DFT results

MACE-MPA-0 (machine-learned potential) run on RbMgAuTe2 [C2/m], neutral Rb-on-Au antisite, 30-atom cell, from the pure elements finished: formation energy = -0.86 eV
DFT-PBEsol run on BaCaF4O3W [Cc, monoclinic] (remark: doubtful: the cell and its end members may not have kept one structure) finished: energy of mixing from Ba2WO3F4 and Ca2WO3F4 in the Cc structure = -13.98 meV/atom
DFT-HSE06 run on PdPt4Rh3 [C2/m, monoclinic], Ag substituting for Rh (Ag_Rh) (next to 8 Pt and 4 Rh), substituted fraction x = 1/12 finished: density of states within about 0.4 eV of the Fermi level = 1.078 states/eV per atom
DFT-PBEsol run on C3Ge3Si2 [Cm, monoclinic] finished: volume = 13.7 Å³ per atom
DFT-PBEsol run on CoNi2Pd(11-20) surface [P-6m2, hexagonal], 7.7 Å thin film finished: surface energy = 2.28 J/m²
DFT-r2SCAN run on MgS5Se3Zn7 [P3m1, trigonal], neutral vacant Se site (Va_Se) (site 2 of 3), 48-atom supercell, elemental reference states finished: formation energy = 3.65 eV
r2SCAN+rVV10 run on CoO4V(110) surface [Cmcm, orthorhombic], 13.5 Å thin film (remark: doubtful: the run may have ended in a false, metastable or unconverged electronic or spin state) finished: largest spin moment on one atom = 3.014 μB
DFT-HSE06 run on Ba2Au5SbAs2 [P-4m2] (remark: doubtful) finished: density of states within about 0.4 eV of the Fermi level = 0.278 states/eV per atom
DFT-PBEsol run on C5Si4Ti [I-4, tetragonal], neutral Si on the C site (Si_C) (next to 4 Si), 40-atom supercell, elemental reference states finished: formation energy = 2.63 eV
LAK run on Ba2MnSe6Ti [P-3m1, trigonal] finished: magnetic moment = 0.30 μB per atom
DFT-PBEsol run on Hg2MgSTe2 [Cm, monoclinic], neutral Hg on the Mg site (Hg_Mg), 36-atom supercell, elemental reference states finished: formation energy = 1.59 eV
DFT-PBEsol run on BaMgS2O8 [R-3] (remark: doubtful) finished: hole mass (harmonic mean over directions) = 2.765 m_e
DFT-HSE06 run on BaIr2RhGa4 [R-3m], Co substituting for Ir, 1 in 8 finished: substitution energy = 1.70 eV
HSE06+D3(BJ) run on S8Se2Sn5 [P-3m1, trigonal] finished: calculated widest gap near the Fermi level = 1.526 eV, calculated gap between filled and empty levels = 1.526 eV; vs measured: SnS1.6Se0.4 (alloy, P-3m1): optical gap 1.9 eV (300 K, piezoreflectance)
DFT (LDA) run on IrO4Rb4(100) surface [I4/m, tetragonal], 12.2 Å thin film (remark: not the ground state) finished: ionization energy = 1.08 eV
r2SCAN+rVV10 run on CoCuSn4 [P4/mmm, tetragonal], Ni substituting for Cu (Ni_Cu), substituted fraction x = 1/4 finished: substitution energy = -0.75 eV